Computed values

Task: estimate the r²SCAN, of the electrons alone, at long wavelengths result for tetragonal Ga₆Ge₂SiS₃ (I4̄2d).
Answer: optical refractive index 3.287 and n_max − n_min 0.145

Task: estimate the HSE06 result for cubic lithium zinc antimonide (remark: without LO-TO splitting).
Answer: maximum zone-center phonon frequency (no LO-TO splitting) 235 cm⁻¹

Q: What does r2SCAN give for tetragonal ThZrSn (P4/nmm)?
A: The ΔHf is -0.55 eV/atom.

Task: estimate the r2SCAN result for monoclinic titanium oxydifluoride (TiOF₂) (Pm).
Answer: cell volume per atom 13.9 Å^3/atom

Task: estimate the r²SCANh result for orthorhombic AgMoO₂(AsO₄) (Pca2₁).
Answer: calculated smallest direct gap 2.62 eV and crystal density 5.04 g/cm³

Task: estimate the r2SCAN result for KAuF4 (I4/mcm).
Answer: cell volume per atom 17.0 Å^3/atom
Measurements on it find a volume of 17.01 Å³/atom (diffraction).

Task: estimate the r²SCAN, for the best-conducting or the mean polarisation result for tetragonal LuNi₂Si₂ (I4/mmm) (remark: above a zero of ε1 at 2.33 eV that is too damped to count).
Answer: lowest plasmon resonance energy (max-conductivity or avg. polarization) 17.49 eV

Task: estimate the r2SCAN result for Pb2TmSbO6 (R-3).
Answer: cell volume per atom 14.1 Å^3/atom

Task: estimate the G₀W₀@r²SCAN (with r²SCAN's spin-orbit coupling added) result for NaNbS2 (P63/mmc).
Answer: calculated Eg^dir (G0W0+SOC) 1.82 eV and calculated ΔEg (direct minus fundamental, SOC-corrected G0W0) 0.63 eV

Q: What does r²SCAN+U give for monoclinic Ac₂CoFeO₆ (C2/m)?
A: The electron band mass is 1.13 m0.

Q: What does r2SCAN give for tetragonal LaTaF₈ (P4̄2m)?
A: The cell volume per atom is 12.5 Å^3/atom.

Q: What does r²SCAN+rVV10 give for Li2S2 (P63/mmc)?
A: The crystal density is 2.01 g/cm³, the formation energy with respect to competing phases is 56 meV/atom and the energy of cohesion is 3.43 eV/atom.

Q: What does r2SCAN give for orthorhombic NaGaS₂ (Pna2₁)?
A: The electronic contribution to the dielectric constant is 4.23, the lowest optic-mode frequency ω_opt,min is 66 cm⁻¹, the highest phonon frequency at Γ with the non-analytical term correction is 415 cm⁻¹ and the frequency of Na vibrating in phase with its periodic images is 165 cm⁻¹.

Q: What does PET-MAD, anharmonic (SCPH), on a structure that the potential relaxed and DFT didn't give for cubic cesium hexafluorogermanate (Cs₂GeF₆) (Fm3̄m) (temperature: 300)?
A: The lowest static phonon frequency in the supercell at room temperature (SCPH, machine-learned potential) is 25 cm⁻¹, the lowest static phonon frequency among unit-cell-doubling modes at room temperature from SCPH using a machine-learning interatomic potential is 33 cm⁻¹, the σ^A(300 K) from SCPH using an ML potential is 0.26, the vibrational free energy F_vib at room temperature (SCPH, ML potential) is -5.8 meV/atom and the temperature above which the structure is dynamically stable by SCPH with a machine-learning interatomic potential is 0.0 K.

Task: estimate the a calculation of effective masses (r²SCAN on HSE06's structure, without spin-orbit coupling) result for Pb2InTaO6 (R3).
Answer: mh* along the lightest direction 1.42 m0, effective hole mass mh* along the direction of largest mass 1.99 m0, splitting between the top two valence bands at the VBM 0.68 eV, minimum interband spacing to the next-higher band over near-edge electron states 1.06 eV and minimum VB1–VB2 splitting over states near the VBM 0.24 eV

Q: What does r²SCAN+rVV10 give for RbCaI3 (R-3)?
A: The ΔHf is -1.77 eV/atom.

Q: What does r2SCAN give for rhombohedral TlLaS₂ (R3̄m)?
A: The electronic contribution to the dielectric constant is 6.37.

Task: estimate the time-dependent LDA result for hexagonal ReMnB₄ (P6̄m2).
Answer: TDDFT principal electron energy-loss peak position 26.9 eV

Q: What does PBEsol, quasi-harmonic to first order give for tetragonal YAu₂Si₂ (I4/mmm)?
A: The average linear thermal expansion coefficient at room temperature (PBEsol) is 13.2 ×10⁻⁶ K⁻¹, the PBEsol mean coefficient of linear thermal expansion (CLTE) between 300 and 1000 K is 13.8 ×10⁻⁶ K⁻¹ and the mode-averaged Grüneisen parameter at room temperature calculated with the PBEsol functional is 2.33.

Task: estimate the r2SCAN result for orthorhombic RhOsO₄ (Cmmm).
Answer: crystal density 9.37 g/cm³, energy of cohesion 5.27 eV/atom and total DOS at the Fermi energy 0.115 per eV per atom

Q: What does LDA give for rhombohedral SrHgOSe (R3m)?
A: The cell volume per atom is 25.5 Å^3/atom.

Q: What does HSE06+D3 give for KSnAs (R3m)?
A: The ΔHf is -0.46 eV/atom.

Task: estimate the r²SCAN+D4 result for N3Br (Pmc21).
Answer: ν_NQR(⁷⁹Br) 475.24 MHz

Task: estimate the r2SCAN result for Zn7BeSi4O16 (P2).
Answer: ΔHf -2.32 eV/atom

Q: What does r2SCAN give for CsNaThTe3 (Cmcm)?
A: The cell volume per atom is 40.4 Å^3/atom.

Q: What does r2SCAN give for BaThO3 (Pnma) (temperature: 300)?
A: The lattice contribution to the thermal conductivity at room temperature, maximized over direction (Boltzmann equation, r2SCAN functional) is 2.43 W/m·K, the lowest directional κL at room temperature (r2SCAN, phonon BTE) is 2.29 W/m·K, the κL,max/κL,min at room temperature (r2SCAN, BTE) is 1.06, the mean κ_lat at room temperature with no phonon–isotope scattering (r2SCAN phonon BTE) is 2.38 W/m·K, the average phonon broadening relative to mode frequency at room temperature from the BTE with the r2SCAN functional is 4.7 % and the fractional contribution of intermode tunnelling to κph at room temperature from the phonon Boltzmann equation in r2SCAN is 15 %.

Q: What does PBEsol, quasi-harmonic to first order give for Hf5Si3C (P63/mcm)?
A: The average linear thermal expansion coefficient at room temperature (PBEsol) is 7.5 ×10⁻⁶ K⁻¹, the PBEsol mean coefficient of linear thermal expansion (CLTE) between 300 and 1000 K is 8.2 ×10⁻⁶ K⁻¹, the mode-averaged Grüneisen parameter at room temperature calculated with the PBEsol functional is 1.56 and the PBEsol thermal pressure coefficient at room temperature is 3.57 MPa/K.

Q: What does r²SCAN+U give for CaCo2O4 (P21/m)?
A: The net magnetization is 0.00 μ_B/atom.

Q: What does a learned potential, harmonic, on a structure that the potential relaxed and DFT didn't give for tetragonal trisodium vanadate (Na₃VO₄) (P4̄2₁c)?
A: The frequency of the softest zone-centre optic mode with a machine-learning interatomic potential (negative when imaginary) is 42 cm⁻¹, the MLIP highest zone-center phonon frequency without the non-analytical correction is 909 cm⁻¹, the minimum phonon frequency over cell-doubling q-points with a machine-learned interatomic potential (negative values denote imaginary frequencies) is 37 cm⁻¹, the wavenumber of the largest imaginary mode from a machine-learned force field (written as negative, 0 if absent) is 0 cm⁻¹, the MLIP maximum phonon frequency is 937 cm⁻¹ and the first moment of the normalised phonon DOS from a machine-learned potential is 325 cm⁻¹.

Q: What does PBEsol give for rhombohedral calcium magnesium tungstate (Ca₂MgWO₆) (R3)?
A: The electronic contribution to the dielectric constant is 4.41, the lowest Γ-point optical vibrational wavenumber is 101 cm⁻¹, the highest phonon frequency at Γ with the non-analytical term correction is 829 cm⁻¹ and the average frequency ω_avg of the polar lattice vibrations is 164 cm⁻¹.

Q: What does PBEsol give for Sc2Os (I4/mmm)?
A: The logarithmically averaged phonon energy ħω_log is 15.0 meV and the λep⟨(ħω)²⟩ is 57 meV².

Task: estimate the r²SCAN, for the best-conducting or the mean polarisation result for cubic Laves phase CaPd₂.
Answer: lowest plasmon resonance energy (max-conductivity or avg. polarization) 8.83 eV